PBEsol run on θ-tantalum mononitride, under uniaxial strain of +3% in the [0001] direction finished: density of states N(E) averaged over approximately EF ± 0.2 eV = 0.034 states/eV per atom, elastic strain energy = 22.67 meV atom⁻¹, longitudinal stress in uniaxial tension (+) or compression (−) = 22.36 GPa
r2SCAN run on NbRuPtTi (P4mm) finished: mean carrier speed at the Fermi energy = 3.782 10⁵ m/s
PET-OMat-S (machine-learned potential) run on Ni₂AgSn (Fm-3m) finished: GH = 26.83 GPa, isotropic Young's modulus in the Voigt–Reuss–Hill (VRH) scheme = 75.43 GPa, elastic stiffness constant C11 = 139.1 GPa, elastic stiffness constant C12 = 130.4 GPa, elastic stiffness constant C44 = 70.05 GPa, VRH Poisson's ratio = 0.406
PBEsol run on TiWC (P3m1) finished: density of states N(E) averaged over approximately EF ± 0.2 eV = 0.345 states/eV per atom, mean carrier speed at the Fermi energy = 2.228 10⁵ m/s, GH = 125.0 GPa, isotropic Young's modulus in the Voigt–Reuss–Hill (VRH) scheme = 322.6 GPa, elastic stiffness constant C11 = 475.1 GPa, elastic stiffness constant C12 = 171.1 GPa
rev-vdW-DF2 run on body-centered cubic metallic lithium, biaxially strained by -1.6% in the (001) plane finished: atomic volume = 20.4 Å3/atom; vs observed: unstrained Li (Im-3m): volume = 21.63 Å³/atom (293 K, diffraction)
PBEsol run on Al₂PAs (P-4m2), biaxially strained by +1.5% in the (001) plane finished: elastic stiffness constant C33 = 105.5 GPa, elastic stiffness constant C44 = 55.51 GPa, elastic strain energy = 3.426 meV atom⁻¹, average in-plane stress (σxx + σyy)/2 (tensile > 0) = 1.677 GPa, VRH Poisson's ratio = 0.261, speed of sound (longitudinal, polycrystalline) = 6.584 km/s
PET-OMAD-S (machine-learned potential) run on LiAg2Si (Fm-3m) (remark: without LO-TO splitting) finished: maximum zone-center phonon frequency (no LO-TO splitting) = 355 cm-1
LDA run on kotulskite (PdTe) (P63/mmc) finished: atomic volume = 20.6 Å3/atom; vs observed: volume = 21.17 Å³/atom (diffraction)
Stillinger-Weber (force field) run on Cd3HgS4 (P-4m2) finished: atomic volume = 24.9 Å3/atom
r2SCAN run on BaSiF6 (R-3m) (remark: doubtful: two programs disagree under PBEsol) finished: shear sound speed (polycrystalline) = 2.578 km/s
PET-OMAD-S (machine-learned potential) run on calcite-type InBO3 (R-3c) finished: GH = 74.04 GPa, isotropic Young's modulus in the Voigt–Reuss–Hill (VRH) scheme = 192.6 GPa, elastic stiffness constant C11 = 319.6 GPa, elastic stiffness constant C12 = 134.2 GPa, elastic stiffness constant C13 = 105.6 GPa, elastic stiffness constant C33 = 185.8 GPa
TPSS run on GaBAs₂ (P-4m2) (remark: doubtful: the cell and its end members may not have kept one structure) finished: excess enthalpy over a mechanical mixture of F-43m GaAs and F-43m BAs = 186.6 meV atom⁻¹
PBEsol run on rocksalt barium sulphide finished: κl,avg (300 K) = 7.348 W/m·K, average lattice thermal conductivity of the isotopically pure crystal at room temperature = 7.386 W/m·K
r2SCAN run on HfTaC2 (P4/nmm) (remark: without LO-TO splitting) finished: maximum zone-center phonon frequency (no LO-TO splitting) = 619 cm-1
r2SCAN run on yttrium disilicide (R-3m) finished: ρλ along the c-axis = 26.77 10⁻¹⁶ Ω m²
PBEsol run on Sr2ZnAs2 (I4/mmm) (remark: doubtful: the gap is so narrow that the bands may be inverted) finished: harmonic average of the effective mass of holes over crystal directions = 0.336 m₀
optB88-vdW run on lanthanum nickel carbide (Amm2) finished: density of states N(E) averaged over approximately EF ± 0.2 eV = 0.513 states/eV per atom, mean carrier speed at the Fermi energy = 2.934 10⁵ m/s
PBEsol run on Sc₂GaC₂ (I4/mmm) (remark: without LO-TO splitting) finished: maximum zone-center phonon frequency (no LO-TO splitting) = 694 cm-1
PET-OMAD-S (machine-learned potential) run on hcp ruthenium metal, at 3 GPa finished: bulk modulus K = 338 GPa; vs observed: Ru (P63/mmc) at ambient pressure: bulk modulus = 314 GPa (single crystal, 295 K)
r2SCAN run on rock-salt TiN (Fm-3m) finished: λ = 0.761, 300 K electron mean free path = 3.698 nm
PBEsol run on rock-salt ScP (Fm-3m), at 8 GPa finished: intrinsic resistivity at 300 K = 9.5 micro-ohm cm
r2SCAN run on NiCuAl (P3m1) finished: elastic stiffness constant C13 = 93.43 GPa, elastic stiffness constant C33 = 308.8 GPa, elastic stiffness constant C44 = 57.83 GPa, intraband plasma frequency ωp (isotropic average) = 6.052 eV, bare in-plane plasma frequency ωp,ab = 5.505 eV, intraband plasma energy for polarisation parallel to the c axis = 7.018 eV
r2SCAN run on Zr₂Ni (I4/mcm), at 6 GPa finished: density of states N(E) averaged over approximately EF ± 0.2 eV = 0.898 states/eV per atom, intraband plasma frequency ωp (isotropic average) = 3.461 eV, bare in-plane plasma frequency ωp,ab = 3.644 eV, intraband plasma energy for polarisation parallel to the c axis = 3.062 eV, orientationally averaged ρλ figure of merit = 12.87 10⁻¹⁶ Ω m², bulk resistivity × MFP, basal plane = 12.23 10⁻¹⁶ Ω m²
PBEsol run on Hf₂ZrC₂N (P-3m1) finished: density of states N(E) averaged over approximately EF ± 0.2 eV = 0.166 states/eV per atom, GH = 192.4 GPa, isotropic Young's modulus in the Voigt–Reuss–Hill (VRH) scheme = 460.5 GPa, elastic stiffness constant C11 = 507.4 GPa, elastic stiffness constant C12 = 124.6 GPa, elastic stiffness constant C13 = 131.2 GPa
PW91 run on WMoN (R3m), cell parameters taken from TaMoN finished: density of states N(E) averaged over approximately EF ± 0.2 eV = 0.585 states/eV per atom, mean carrier speed at the Fermi energy = 3.876 10⁵ m/s
rigid-ion Morse (force field) run on MgZnO₂ (R3m), (0001) biaxial strain, ε∥ = +1.5%, ε⊥ = 0 (remark: without LO-TO splitting) finished: maximum zone-center phonon frequency (no LO-TO splitting) = 623 cm-1
PBE run on hcp magnesium metal, at 2 GPa (remark: without LO-TO splitting) finished: maximum zone-center phonon frequency (no LO-TO splitting) = 269 cm-1; vs observed: Mg (hcp, P63/mmc) at ambient pressure: highest zone-centre phonon = 7.23 THz, or 241 cm⁻¹ (290 K, Γ3+ mode, from force-constant fit to measured phonon data)
PBEsol run on Ca₂ZnN₂ (I4/mmm) finished: harmonic average of the effective mass of holes over crystal directions = 0.766 m₀, GH = 48.14 GPa, isotropic Young's modulus in the Voigt–Reuss–Hill (VRH) scheme = 122.2 GPa, elastic stiffness constant C11 = 161.2 GPa, elastic stiffness constant C12 = 35.73 GPa
PBEsol run on cobalt(II) telluride (P6₃/mmc) finished: atomic volume = 16.7 Å3/atom
PBEsol run on ZrTiNb₂N₄ (I-4m2) finished: lowest ω_opt(Γ) (< 0 if imaginary) = 139.7 cm-1
PET-MAD-S 1.6 (machine-learned potential) run on AlBPSb (P3m1), at 3 GPa finished: κl,avg (300 K) = 83.25 W/m·K, lattice contribution to the thermal conductivity normal to the c axis at room temperature = 96.72 W/m·K, lattice thermal conductivity in the c direction at room temperature = 56.32 W/m·K, average lattice thermal conductivity of the isotopically pure crystal at room temperature = 86.51 W/m·K
PBEsol run on AlAg (R-3m), cell parameters taken from AlCu finished: bulk resistivity × MFP, basal plane = 7.666 10⁻¹⁶ Ω m², ρλ along the c-axis = 11.51 10⁻¹⁶ Ω m²